{"formula": "IrMoO5", "sg": "Amm2", "xc": "GGA-PBE", "N(E) within ~0.2 eV of E_F [states/eV per atom]": 0.278}
{"formula": "Mg₂Ba", "case": "(10-10) film, about 11 Å thick", "xc": "r²SCAN", "work function Φ [eV]": 2.4}
{"formula": "NbScC₂", "sg": "R-3m", "xc": "PET-OMAD-S (machine-learned potential)", "polycrystalline shear modulus in the Voigt-Reuss-Hill approximation [GPa]": 154.6, "Hill-averaged Young's modulus [GPa]": 373.8, "elastic stiffness constant C11 [GPa]": 423.1, "elastic stiffness constant C12 [GPa]": 106.5, "elastic stiffness constant C13 [GPa]": 119.2, "elastic stiffness constant C33 [GPa]": 389.6}
{"formula": "ordered In₀.₇₅Al₀.₁₂₅Ga₀.₁₂₅N", "sg": "Cm", "xc": "GGA-PBE", "remark": "doubtful: it includes the strain energy of another functional's geometry", "mixing enthalpy with respect to C2/m In₃AlN₄ and C2/m In₃GaN₄ [meV/atom]": 0.647}
{"formula": "TaNbCo4", "sg": "F-43m", "case": "W substituting for Nb, 1 in 4", "xc": "GGA-PBEsol", "energy of substitution [eV]": 0.6}
{"formula": "ZrTe2", "sg": "P-3m1", "xc": "GGA-PBEsol", "N(E) within ~0.2 eV of E_F [states/eV per atom]": 0.344, "Fermi-surface average of v_F [10⁵ m/s]": 5.508}
{"formula": "tetragonal hafnium(IV) oxide", "case": "(1 0 0) facet, 5.4 Å film", "xc": "HSE06@PBE", "calculated band gap [eV]": 4.3, "expt.": "HfO2 (phase not stated): band gap 6.0 eV (gate oxide)"}
{"formula": "galena (PbS)", "sg": "Fm-3m", "case": "In substituting for Pb, 6.25% In", "xc": "HSEsol", "net spin magnetic moment per cell [μB]": 1, "maximum local spin moment [μB]": 0.307}
{"formula": "TaW", "sg": "Cmmm", "case": "(100) surface, 11.2 Å film", "xc": "PET-OMat-S (machine-learned potential)", "surface energy γ [J/m²]": 3.3}
{"formula": "NbWS3Se", "sg": "P3m1", "case": "Cr substituting for Nb, 1 in 4", "xc": "HSE", "net spin magnetic moment per cell [μB]": 2.776, "maximum local spin moment [μB]": 2.415}
{"formula": "MgGeN2", "sg": "P3m1", "case": "(11-20) surface, 9.7 Å film", "xc": "HSE06@PBE", "calculated E_g (direct) [eV]": 1.856, "expt.": "MgGeN2 (Pna21): band gap 4.28 eV (film, optical transmittance)"}
{"formula": "AlAg₂SrSb", "sg": "I4mm", "case": "Na dopant on a Sr site (NaSr), 1 in 5", "xc": "DFT-LDA", "energy of substitution [eV]": 1.9}
{"formula": "ordered Zr₀.₅Ti₀.₅N", "sg": "P4/mmm", "case": "(1 1 0) facet, 8.9 Å film", "xc": "GGA-PBEsol", "N(E) within ~0.2 eV of E_F [states/eV per atom]": 0.448}
{"formula": "NiCu5", "sg": "C2/m", "case": "(010) surface, 15.1 Å film", "xc": "r²SCAN", "remark": "doubtful: it includes the strain energy of another functional's geometry", "surface energy γ [J/m²]": 1.9}
{"formula": "NbTaCN", "sg": "R3m", "case": "(11-20) facet, 6.3 Å film", "xc": "GGA-PBEsol", "surface energy γ [J/m²]": 3.0}
{"formula": "TiMoCo", "sg": "Ima2", "case": "(010) surface, 11.7 Å film", "xc": "GGA-PBEsol", "mean nearest-neighbour (NN) spacing [Å]": 2.439, "geometric slab thickness excluding atomic radii [Å]": 10.33, "minimum nearest-neighbour distance [Å]": 2.349}
{"formula": "ordered SnS₁.₅Se₀.₅", "sg": "Imm2", "xc": "HSE06@PBE", "calculated band gap [eV]": 1.3}
{"formula": "Al₃PAsSb", "sg": "Cm", "case": "(0 1 0) facet, 6.1 Å film", "xc": "MACE-MPA-0+D3(BJ) (machine-learned potential)", "surface energy γ [J/m²]": 0.8}
{"formula": "nickel hexathiohypodiphosphate (NiPS₃)", "sg": "C2/m", "case": "neutral S-on-Ni antisite (SNi), 30-atom cell", "xc": "r2SCAN+rVV10", "net spin magnetic moment per cell [μB]": 2.002, "maximum local spin moment [μB]": 1.353}
{"formula": "PNbS₄", "sg": "I-4", "case": "(1 0 0) facet, 11.3 Å film", "xc": "GGA-PBEsol", "remark": "doubtful: the cells may differ in a second way, such as a distortion that only some of them made, so their differences needn't come from the stated change", "surface energy γ [J/m²]": -0.1}
{"formula": "trinickel tellurate (Ni₃TeO₆)", "sg": "R3", "case": "Ga dopant on a Ni site (GaNi) (site 3 of 3), 1 in 12", "xc": "GGA-PBEsol", "unit-cell edge length a [Å]": 5.087, "lattice parameter c [Å]": 13.77, "average bond length at the dopant site (6 nearest neighbors) [Å]": 2.022, "change in average atomic volume [%]": 0.906}
{"formula": "Fe2As", "sg": "P4/nmm", "case": "(100) surface, 8.9 Å film", "xc": "GGA-PBEsol", "surface energy γ [J/m²]": 1.7}
{"formula": "CaBe2CS", "sg": "P3m1", "xc": "WC", "remark": "doubtful: it includes the strain energy of another functional's geometry", "formation energy per atom [eV per atom]": -0.6}
{"formula": "NiTiSi₄", "sg": "R-3m", "xc": "SevenNet-l3i5 (machine-learned potential)", "polycrystalline shear modulus in the Voigt-Reuss-Hill approximation [GPa]": 34.97, "Hill-averaged Young's modulus [GPa]": 95.20, "elastic stiffness constant C11 [GPa]": 134.4, "elastic stiffness constant C12 [GPa]": 98.04, "elastic stiffness constant C13 [GPa]": 89.88, "elastic stiffness constant C33 [GPa]": 225.8}